Calculated properties

At the DFT (r2SCAN) level, CaVMn2O7 (Pmmn) shows a largest single-site spin moment (m_max) of 2.670 Bohr magnetons.
According to vdW-DF-cx, hcp magnesium has an average volume per atom of 23 Å3/atom. Measurements on it find a volume of 23.79 Å³/atom (diffraction).
According to HSE06@PBE, trigonal Ga1 Sb2 Y1 (P3m1, no. 156) has a calculated direct gap Eg,dir of 0.591 eV.
According to HSE06@PBE, MgZnSSe (P3m1) (+3% biaxial strain in the (0001) plane) has a calculated direct gap Eg,dir of 2.475 eV.
At the DFT-PBEsol level, tetragonal Ge5 Na1 (P-421m, no. 113) (-1% uniaxial strain along [110]) shows a calculated bandgap of 0.0 eV.
At the DFT-PBEsol level, monoclinic C6 Mo1 Ta5 (C2/m, no. 12) shows a unit-cell parameter a of 16.25 angstrom, a lattice constant b of 3.131 angstrom, a cell length c of 5.419 angstrom, a density ρ of 13.69 g/cc, a mean nearest-neighbour distance of 2.205 angstrom and an interaxial angle β in the conventional cell of 109.4 °.
According to AM05, hexagonal close-packed zirconium (+1% uniaxial strain along [11-20]) has a mean density of states in a window of roughly ±0.2 eV centred on EF of 1.042 states/eV per atom and an average band velocity magnitude at EF of 3.221 10⁵ m/s.
At the HSE06@PBE level, hexagonal ordered Na0.5Li0.5Se (P63/mmc, no. 194) shows a calculated direct gap Eg,dir of 1.391 eV.